DFT results

At the HSE06 level, Pt on the Au site (Pt_Au) in AuNiSb [F-43m] (1 out of 8) shows a density of states within about 0.4 eV of the Fermi energy of 0.412 states/eV per atom.
According to r2SCAN, a (10-10)-oriented slab of SmCd2 (~9 Å thick, outermost Cd replaced by Li) has a density of states within about 0.2 eV of the Fermi energy of 1.037 states/eV per atom, a near-E_F spin polarization of 50.10 % and a largest single-site spin moment (m_max) of 5.577 μ_B.
According to HSE06, a neutral vacant Sb site (Va_Sb) (site 2 of 2) in In2AsSb [P1] (relative to the pure elements, supercell of 32 atoms) (remark: doubtful: it includes the strain energy of another functional's geometry) has an E_form of 2.73 eV.
At the HSE06 level, Ca2BiAsO6 [Cmc2_1] shows a lattice parameter along the a axis of 8.912 Å, a lattice parameter b of 12.09 Å and a cell length c of 5.534 Å. As measured, Ca2BiAsO6 (Cmc21) has a = 8.885, b = 11.972, c = 5.545 Å (diffraction, on the paper's own axes).
According to MACE-MPA-0 (machine-learned potential), LaBiO2Te [I4mm] has a stiffness matrix element C44 of 8.44 GPa, a Voigt-Reuss-Hill Poisson ratio ν_VRH of 0.362, a longitudinal sound velocity v_l (polycrystalline) of 3.675 km s⁻¹, a polycrystalline shear wave velocity of 1.707 km s⁻¹ and a Debye temperature Θ_D from the average sound velocity of 205.5 K.
At the vdW-DF2 level, Fe on the Ag site (Fe_Ag) in AgNCO [Cmcm] (1 out of 8) (remark: doubtful: the cell isn't fully relaxed) shows a total magnetic moment per cell of 3 μ_B and a largest single-site spin moment (m_max) of 2.845 μ_B.
At the PBEsol+D3(BJ) level, Ge on the Ga site (Ge_Ga) (next to 2 N) in Ga3NAs2 [C222_1] (1 out of 12) (remark: doubtful: it includes the strain energy of another functional's geometry) shows a substitutional energy of 1.25 eV.
According to PBEsol, PdAu5Cu4 [Cmmm] has a density of states within about 0.4 eV of the Fermi energy of 0.280 states/eV per atom, an isotropic shear modulus μ (Hill approximation) of 45.31 GPa, a Hill Young's modulus E_H of 125.1 GPa, an ω_max(Γ) of the simulation cell of 216.6 1/cm, a formation energy referenced to the I4/mmm phases of Au3Cu2 and Pd3Cu2 of -27.59 meV per atom and a Voigt-Reuss-Hill Poisson ratio ν_VRH of 0.381.